MACE-MPA-0 (machine-learned potential) gives Ta3Hf2N5 (Amm2) a mean atomic volume of 11.2 Å3/atom.
WC gives silicon dioxide (P6322) (-1.2% biaxial strain in the (10-10) plane) a calculated electronic band gap of 5.58 eV. Experimentally, unstrained SiO2 (phase not stated) has a band gap of 8.95 eV.
r²SCAN gives In2GaP2Bi (P3m1) (-0.5% biaxial strain in the (0001) plane) a mean atomic volume of 27.4 Å3/atom.
PBE gives a 2D sheet of ZrSnS2Se2 (remark: doubtful) a workfunction of 6.30 eV.
PBE gives AuIn4 (Ccce) (-1.5% biaxial strain in the (001) plane) a longest Au bond length in the first coordination shell of 2.896 angstrom and a (001) out-of-plane strain of 1.263 %.
rSCAN predicts that Ta2NbWRu4 (P4mm) (at 8 GPa) has a density of states within about 0.2 eV of the Fermi energy of 0.886 states/eV per atom.
LAK gives CuMnSe2 (R-3m) a density of states within about 0.2 eV of the Fermi energy of 0.270 states/eV per atom, an average Fermi velocity of 6.705 10⁵ m/s, a DOS spin polarization near EF of 98.68 % and a maximum atom-resolved spin moment of 4.203 Bohr magnetons.
PBEsol gives H4MnO2Br2 (C2/m) (+3% uniaxial strain along [010]) (remark: not the ground state; doubtful) a mh* (harmonic average over directions) of 1.856 m0.
PET-MAD-S 1.6 (machine-learned potential) gives TlAlAs2 (P4/mmm) a mean atomic volume of 22.5 Å3/atom.
HSE06@PBE gives ordered Mg0.5Zn0.5SiN2 (Pc) (+3.6% shear strain between [010] and [001]) a calculated electronic band gap of 4.76 eV.
PBEsol gives Ag2CO3 (C2/m) (remark: doubtful: the gap is so narrow that the bands may be inverted) an average electron effective mass of 0.55 m0.
r²SCAN predicts that TaTi3Si4 (Pmmm) (+0.8% biaxial strain in the (001) plane) has a mean atomic volume of 14.9 Å3/atom.
PBE gives MgO (Fm-3m) (-0.8% biaxial strain in the (001) plane) a calculated minimum direct energy gap of 4.571 eV. In the lab, unstrained MgO (rock salt, Fm-3m) shows a band gap of 7.7 eV.
PBE gives fcc niobium metal a mean atomic volume of 18.7 Å3/atom. When Nb (Im-3m) is measured, the volume is 18.07 Å³/atom (diffraction).
MACE-MPA-0 (machine-learned potential) predicts that Co2RuPdSi8 (Pmm2) has a mean atomic volume of 14.2 Å3/atom.
PBEsol predicts that SnMoS4 (Imma) (at 1 GPa) has a density of states within about 0.4 eV of the Fermi energy of 0.488 states/eV per atom.
PBEsol predicts that Pd2Pt3 (R-3m) has a density of states within about 0.2 eV of the Fermi energy of 1.914 states/eV per atom.
PET-OMAD-S (machine-learned potential) predicts that TiMo (Cmmm) has a heat of formation of -0.09 eV/atom.
PBEsol predicts that HfAl2 (Fd-3m) has a lowest zone-centre optic mode frequency (negative when imaginary) of 113.6 cm⁻¹.
SevenNet-0 (machine-learned potential) gives ordered Hf0.5Zr0.5NbO4 (C222) (remark: without LO-TO splitting) a highest phonon wavenumber at q = 0 (without LO–TO splitting) of 658 cm⁻¹.
PBEsol predicts that Ru7Co (Amm2) (-0.5% uniaxial strain along [001]) has a mean atomic volume of 12.9 Å3/atom.
PBE predicts that Cs2SnCdI6 (P4/m) has an average electron effective mass of 0.36 m0.
PET-OMAD-S (machine-learned potential) gives TaWC (P3m1) a mean atomic volume of 12.9 Å3/atom.
non-SCC DFTB (tight binding) gives 24R-silicon carbide (+1.2% uniaxial strain along [1-100]) a mean atomic volume of 10.6 Å3/atom. When unstrained SiC (24-layer polytype, R3m) is measured, the volume is 10.37 Å³/atom (diffraction).
PBEsol predicts that Bi2VAsO8 (I-4) has a heat of formation of -1.72 eV/atom.
PBEsol predicts that RuGe (Pm-3m) (on the lattice of RuSi) has a modulus of rigidity (Hill average) of 132.5 GPa, a VRH-averaged elastic modulus E of 354.4 GPa, an elastic tensor component C11 of 612.7 GPa, an elastic tensor component C12 of 236.7 GPa, an elastic tensor component C44 of 104.6 GPa and a Hill-averaged Poisson ratio of 0.337.
r²SCAN gives bismuth niobate (Cmmm) (at 16 GPa) a calculated electronic band gap of 1.31 eV. When BiNbO4 (Pnna) at ambient pressure is measured, the band gap is 3.08 eV (powder, diffuse reflectance).
PBE gives MgZn2HgSe4 (Pmm2) (+1% biaxial strain in the (001) plane) a mean atomic volume of 26.3 Å3/atom.
PBEsol gives Ga2AlP2Sb (P3m1) a mean atomic volume of 23.2 Å3/atom.
MACE-MPA-0 (machine-learned potential) gives Li2TiWO6 (R3) (+2.4% uniaxial strain along [0001]) a mean atomic volume of 10.7 Å3/atom.
PBE predicts that ordered AlIn0.5Ga0.5S3 (R3) has an average electron effective mass of 0.14 m0.
WC predicts that ScAl3O6 (Cm) (remark: doubtful) has an average electron effective mass of 1.07 m0.